Calculated properties

We ran GGA-PBEsol on a sheet of AgBiPCl (-1% biaxial strain in its plane) and found that its E(ε) − E(0) is 1.600 meV per atom and its mean in-plane stress (σxx + σyy)/2 (negative in compression) is -0.621 N/m. We ran rev-vdW-DF2 on orthorhombic boron nitride (space group Fmm2, no. 42) (P = 2 GPa) and found that its minimum optical phonon frequency ω_min at the Γ point (imaginary modes negative) is 734.6 cm⁻¹. When orthorhombic WTiO5 (space group Pmc21, no. 26) (ε_biax = +2% in the (001) plane) is calculated with GGA-PBE (remark: doubtful), the reciprocal of the direction-averaged inverse hole effective mass is 4.172 m_0. We ran PET-OMat-S (machine-learned potential) on Sr2Mn2SiGe (space group Pmm2) and found that its minimum optical phonon frequency ω_min at the Γ point (imaginary modes negative) is 79.28 cm⁻¹. We ran GW (G0W0 from PBE) on NaBe2BO3F2 (space group R32) and found that its computed smallest direct gap is 8.786 eV. We ran GW (G0W0 from PBE) on LiNbO3-type magnesium metastannate (ε_[0001] = -3%, uniaxial) and found that its computed smallest direct gap is 4.223 eV. We ran GGA-PBEsol on orthorhombic Sn4Cu (space group Ccce, no. 68) (remark: doubtful: the k-mesh, or the interpolation on it, may be too coarse) and found that its b is 11.82 Å, its mass density is 7.661 g/cm^3, its mean nearest-neighbour distance is 2.754 Å, its smallest first-neighbour distance of copper is 2.754 Å and its maximum distance from Cu to its first-shell neighbors is 2.769 Å. When tetragonal Hf2BaSrO6 (space group P4/mmm, no. 123) is calculated with HSE06@PBE, the computed band gap is 5.4 eV. When monoclinic ordered W0.2Mo0.8S2 (space group Cm, no. 8) (ε_biax = +3% in the (100) plane) is calculated with PBE+D3(BJ), the volume is 18 Å³/atom. When NbN (ε, hexagonal, P63/mmc) is measured, the formation enthalpy is -234 kJ/mol, or -1.21 eV/atom. We ran PW91 on delta′-niobium nitride (space group P63/mmc, no. 194) (remark: doubtful: it includes the strain energy of another functional's geometry) and found that its formation energy from the elements is -1.2 eV per atom. We ran DFT-LDA on orthorhombic NbHf2FeO8 (space group Cmm2, no. 35) (remark: doubtful) and found that its conduction-band effective mass is 1.65 m_0. When rhombohedral Nb2TaZr2N5 (space group R3m, no. 160) (ε_biax = -0.75% in the (0001) plane) is calculated with GGA-PBE, the near-Fermi-level density of states (DOS, window half-width ≈ 0.2 eV) is 0.408 states/eV per atom. We ran GGA-PBE on orthorhombic SbScS2Te (space group Imm2, no. 44) (remark: without LO-TO splitting) and found that its highest-frequency Γ mode without LO–TO splitting is 324 cm⁻¹. When trigonal ordered In0.5Ga0.5As (space group P3m1, no. 156) (ε_biax = -0.75% in the (11-20) plane) is calculated with GGA-PBEsol, the E(ε) − E(0) is 1.166 meV per atom and the average in-plane stress (tensile positive) is -0.903 GPa. We ran GLLB-SC on orthorhombic BiLiSeTe (space group Pmn21, no. 31) (ε_[001] = +3%, uniaxial) (remark: doubtful) and found that its reciprocal of the direction-averaged inverse hole effective mass is 0.791 m_0. We ran GGA-PBE on tetragonal Cs2Mg2SbBi (space group P4mm, no. 99) and found that its reciprocal of the direction-averaged inverse hole effective mass is 0.456 m_0, its G_Hill is 10.56 GPa, its E_Hill is 25.58 GPa, its C11 is 40.50 GPa and its C12 is 5.67 GPa. When orthorhombic Ga2MoB2 (space group Imm2, no. 44) is calculated with PET-MAD-S 1.6 (machine-learned potential) (remark: without LO-TO splitting), the highest-frequency Γ mode without LO–TO splitting is 807 cm⁻¹. Experiment gives unstrained LaOCl (P4/nmm) a volume of 19.46 Å³/atom (diffraction). We ran GGA-PBEsol on tetragonal LaOCl (space group P4/nmm) (-3% biaxial strain in the (001) plane) and found that its volume is 18 Å³/atom. We ran GGA-PBEsol on cubic BiLiCs2Br6 (space group Fm-3m, no. 225) (+1% strain along the [111] axis, no transverse cell relaxation) and found that its mean nearest-neighbour distance is 2.961 Å, its smallest first-neighbour distance of cesium is 3.909 Å and its maximum distance from Cs to its first-shell neighbors is 3.938 Å. When tetragonal RuTiSr2O6 (space group P4/mmm, no. 123) (P = 2 GPa) is calculated with GGA-PBE, the near-Fermi-level density of states (DOS, window half-width ≈ 0.2 eV) is 0.343 states/eV per atom. When D03 triiron aluminide (P = 5 GPa) is calculated with GGA-PBEsol, the volume is 11 Å³/atom. We ran r2SCAN meta-GGA on MnPt5Ni6 (space group P4/mmm) (remark: doubtful: two programs disagree under PBEsol) and found that its net magnetization is 0.9 μB per atom. When a sheet of InAsS4 is calculated with GGA-PBE, the E_vac − EF is 6.2 eV. We ran GGA-PBEsol on rhombohedral SnCu2GeO6 (space group R3, no. 146) (P = 4 GPa) and found that its net magnetization is 0.2 μB per atom.